compound	space group	method	result	experiment
Co2 Mo1 P4 W1	P6̄m2, #187	DFT-r2SCAN	absorption of a small sphere in water (400 to 700 nm) 12 μm²/μm³; absorption of a small sphere in water (700 to 1350 nm) 4.5 μm²/μm³	-
S3 Sb1 Sc1	P2₁/m, #11	r2SCAN+rVV10	elastic constant (C44) 9.1 GPa; elastic constant (C55) 12.4 GPa; elastic constant (C66) 35.8 GPa; elastic constant (C15) 1.1 GPa; elastic constant (C25) -0.5 GPa; elastic constant (C35) -0.5 GPa	-
Co4 Ga1 Ge1 Ti2	R3̄m, #166	DFT-r2SCAN	states at the Fermi level 0.33 per eV per atom	-
TlNiGaO4	Imma	r2SCAN+U shifted to the HSE06 gap	theoretical onset above band gap 0.94 eV; onset of direct absorption at 10 per μm 3.50 eV; direct absorption at 589 nm 0.027 per μm; efficiency of an ideal solar cell 0.5 μm thick by direct absorption 7.5 %	-
Ag4 La5 Sc4	I4/m, #87	DFT-r2SCAN	states at the Fermi level per eV per atom of its element (La 5d) 0.91; states at the Fermi level per eV per atom of its element (La 4f) 0.093; states at the Fermi level per eV per atom of its element (Sc 3d) 0.87; states at the Fermi level per eV per atom of its element (Ag 4d) 0.046	-
perovskite NdRhO₃	Pnma, #62	DFT-r2SCAN	mean electron mass 2.40 m_e	-
Ca1 Pt9 Sr2	R3̄m, #166	DFT-r2SCAN	theoretical band gap with spin-orbit coupling 0.00 eV	-
NaCaFe2Cl8	P-1	r2SCAN+U+rVV10	nearest neighbours (Fe–Cl) 2.23 Å; nearest neighbours (Ca–Cl) 2.71 Å; nearest neighbours (Na–Cl) 2.78 Å	-
Cu2 K2 S1 Se1	Amm2, #38	r2SCAN+rVV10	theoretical band gap 1.66 eV	-
Co1 Fe3 Y2	R3̄m, #166	DFT-r2SCAN	energy of formation -0.05 eV/atom	-
Co1 Fe1 P4	P2/m, #10	DFT-r2SCAN	elastic constant (C11) 406 GPa; elastic constant (C12) 138 GPa; elastic constant (C13) 71.7 GPa; elastic constant (C22) 241 GPa; elastic constant (C23) 41.7 GPa; elastic constant (C33) 461 GPa	-
C₁₆H₂₂F₄I₂N₂	P1̄, #2	r2SCAN+rVV10	volume 9.7 Å³/atom	volume 10.30 Å³/atom (293 K, diffraction)
LaAlWO6	P312	DFT-r2SCAN	bulk modulus 153 GPa	-
Bi1 Br6 Cs2 In1	P2₁/c, #14	r2SCAN+rVV10	electron density of states mass 0.50 m_e; effective density of conduction states at 300 K 8.8e+18 per cm³; distance to the next conduction band 0.02 eV; hole mass 0.18 m_e; hole density of states mass 0.17 m_e; effective density of valence states at 300 K 1.7e+18 per cm³	-
As1 B1 Nb3	Cmcm, #63	DFT-r2SCAN	field gradient Vzz (B) -0.27 ×10²¹ V/m²; field gradient's asymmetry (B) 0.19; quadrupole coupling size (B) 0.261 MHz; highest NQR line (B) 0.131 MHz; field gradient Vzz (As) -5.13 ×10²¹ V/m²; field gradient's asymmetry (As) 0.05	-
I4 Mn1 Ra1	I4₁/amd, #141	r2SCAN+U+rVV10	mean Bader basin volume (Ra) 33.1 Å³; mean Bader basin volume (Mn) 16.3 Å³; mean Bader basin volume (I) 55.5 Å³	-
As4 Ni1 Pd3 Ti2 Zr1	Pm, #6	DFT-r2SCAN	electrons per atom (filled shells, Zr 4d) 3.1; band centre from the Fermi level (filled shells, Zr 4d) -3.02 eV; electrons per atom (filled shells, Ti 3d) 2.9; band centre from the Fermi level (filled shells, Ti 3d) -2.20 eV; electrons per atom (filled shells, Ni 3d) 8.9; band centre from the Fermi level (filled shells, Ni 3d) -2.06 eV	-
Ge1 Mn1 Y1	Pnma, #62	DFT-r2SCAN	nearest neighbours (Mn–Ge) 2.61 Å; nearest neighbours (Y–Ge) 2.99 Å	-
Mn1 Ni1 P2 Sr1	I4̄m2, #119	DFT-r2SCAN	resistivity times mean free path along worst axis 34.6 ×10⁻¹⁶ Ω m²; spin polarisation of current 100 %	-
MgHgSe2	I-42d	r2SCAN+rVV10	mean electron mass 0.15 m_e	-
Bi6 Fe1 Nb3 O18	P1, #1	r2SCAN+U	bulk over shear modulus 1.48; longitudinal sound speed 4.12 km/s; transverse sound speed 2.46 km/s; mean sound speed 2.72 km/s; Debye temperature 339 K; minimum lattice thermal conductivity 0.88 W/(m K)	-
Na3LiPa2Se6	C2/m	r2SCAN+rVV10 shifted to the HSE06 gap	refractive index at 589 nm (perpendicular to the ab plane) 2.30; refractive index at 589 nm (along b) 2.46; refractive index at 589 nm (along a) 2.46	-
Al1 F6 Na1 Zn1	P3̄1c, #163	DFT-HSE06	theoretical least direct gap 8.22 eV; theoretical band gap with spin-orbit coupling 8.21 eV	-
Al1 P1 Te4	P4̄2c, #112	r2SCAN+rVV10	volume 34.7 Å³/atom	-
Rb2PuF7	C2/c	r2SCAN+U	field gradient Vzz (Rb) 2.04 ×10²¹ V/m²; field gradient's asymmetry (Rb) 0.73; quadrupole coupling size (Rb) 6.59 MHz; highest NQR line (Rb) 3.58 MHz	-
ScMoC2	P63/mmc	DFT-r2SCAN	field gradient Vzz (Sc) 0.74 ×10²¹ V/m²; field gradient's asymmetry (Sc) 0.00; quadrupole coupling size (Sc) 3.95 MHz; highest NQR line (Sc) 0.846 MHz; field gradient Vzz (Mo) -4.25 ×10²¹ V/m²; field gradient's asymmetry (Mo) 0.00	-
HgAl2Br8	C2/m	r2SCAN+rVV10	nearest neighbours (Al–Br) 2.26 Å; nearest neighbours (Hg–Br) 2.79 Å	-
Ge1 Ir1 V2	P2₁/m, #11	DFT-r2SCAN	plasma frequency 2.82 eV; rms Fermi velocity 2.73 ×10⁵ m/s; resistivity times mean free path 19.1 ×10⁻¹⁶ Ω m²; lowest plasma frequency 1.93 eV; highest plasma frequency 3.47 eV; resistivity times mean free path along best axis 12.8 ×10⁻¹⁶ Ω m²	-
Cs2 I6 W1	Fm3̄m, #225	r2SCAN+U+rVV10	sizes of spin moments (with spin-orbit coupling, W) 1.57 μB	-
Ba1 Ge7 N10	Pc, #7	DFT-r2SCAN	distance to the next valence band 0.00 eV	-
Ba2Hg(BO3)2	C2/m	DFT-r2SCAN	r2SCAN gap without the coupling 1.92 eV	-
Ge4 Rh2 Ru1	C2/m, #12	DFT-r2SCAN	energy of formation -0.34 eV/atom	-